According to r²SCAN, CaPd2P2 in I4/mmm, #139 (remark: without LO-TO splitting) has a top zone-centre optical mode of 455 1/cm. According to r²SCAN, FeB-type TiSi in Pnma (+3% uniaxial strain along [010], other dimensions held) (remark: without LO-TO splitting) has a top zone-centre optical mode of 431 1/cm. According to PET-OMat-S (machine-learned potential), Ti2TaC2N in I4mm, #107 (remark: without LO-TO splitting) has a top zone-centre optical mode of 657 1/cm. According to MEAM (force field), hcp Co (+1.6% biaxial (0001) strain at constant perpendicular cell length) (remark: without LO-TO splitting) has a top zone-centre optical mode of 256 1/cm. According to PBE, TlGaF4 in I-4m2, #119 (remark: without LO-TO splitting) has a top zone-centre optical mode of 577 1/cm. At the PBEsol level, YHf2Zr in Pmm2, #25 (+1.2% uniaxial strain parallel to [001]) (remark: without LO-TO splitting) shows a top zone-centre optical mode of 172 1/cm. According to SevenNet-0 (machine-learned potential), Ba2AlTaO6 in P4/mmm, #123 (remark: without LO-TO splitting) has a top zone-centre optical mode of 666 1/cm. According to LDA, BZrN2Cl in I-4m2, #119 (remark: without LO-TO splitting) has a top zone-centre optical mode of 1670 1/cm. According to PBE, rock-salt BaSe in Fm-3m, #225 (remark: without LO-TO splitting) has a top zone-centre optical mode of 100 1/cm. In experiments on BaSe (Fm-3m), the highest zone-centre phonon is 100 cm⁻¹ (infrared reflection TO mode). According to PBE+D3(BJ)-ATM+SOC, HfSiSe in P4/nmm (remark: without LO-TO splitting) has a top zone-centre optical mode of 340 1/cm. According to PET-MAD-S 1.6 (machine-learned potential), Cs2AgScCl6 in P4/mmm, #123 (remark: without LO-TO splitting) has a top zone-centre optical mode of 360 1/cm. According to PBEsol, a 2D form of CdCl2 (+3% in-plane uniaxial strain perpendicular to the shortest lattice vector) (remark: without LO-TO splitting) has a top zone-centre optical mode of 230 1/cm. According to SevenNet-0 (machine-learned potential), Ti4Ru2CN in P-3m1 (remark: without LO-TO splitting) has a top zone-centre optical mode of 634 1/cm. At the LDA level, a 2D form of BN (ε = +2.4% along the shortest lattice translation, zero transverse strain) (remark: without LO-TO splitting) shows a top zone-centre optical mode of 1341 1/cm. According to PET-OMAD-S (machine-learned potential), In2GaN3 in P-3m1, #164 (+2.25% biaxial (10-10) strain at constant perpendicular cell length) (remark: without LO-TO splitting) has a top zone-centre optical mode of 504 1/cm. According to MACE-MPA-0 (machine-learned potential), In2GaAlO6 in R3, #146 (remark: without LO-TO splitting) has a top zone-centre optical mode of 629 1/cm. According to PBE, In4As3P in P-43m (remark: doubtful; without LO-TO splitting) has a top zone-centre optical mode of 277 1/cm. At the r²SCAN level, LiCd in Pm-3m, #221 (remark: without LO-TO splitting) shows a top zone-centre optical mode of 308 1/cm. According to PBEsol, InLi3O2 in R-3m, #166 (at 7.5 GPa) (remark: without LO-TO splitting) has a top zone-centre optical mode of 885 1/cm. At the PET-OMAD-S (machine-learned potential) level, rock-salt TiN (+0.5% uniaxial strain parallel to [111]) (remark: without LO-TO splitting) shows a top zone-centre optical mode of 533 1/cm. At the PET-MAD-S 1.6 (machine-learned potential) level, ZrN in P6_3/mmc, #194 (remark: without LO-TO splitting) shows a top zone-centre optical mode of 630 1/cm. According to PBE, GaBAsSb in R3m, #160 (constrained to the InBAsSb lattice) (remark: without LO-TO splitting) has a top zone-centre optical mode of 518 1/cm. At the MACE-MPA-0 (machine-learned potential) level, CrFeCo3Cu3 in P-4m2, #115 (remark: without LO-TO splitting) shows a top zone-centre optical mode of 240 1/cm. According to MACE-MPA-0+D3(BJ) (machine-learned potential), GeHfO4 in P312, #149 (remark: doubtful: it relaxed to a cell whose proportions differ from the given one's by over 8%; without LO-TO splitting) has a top zone-centre optical mode of 954 1/cm.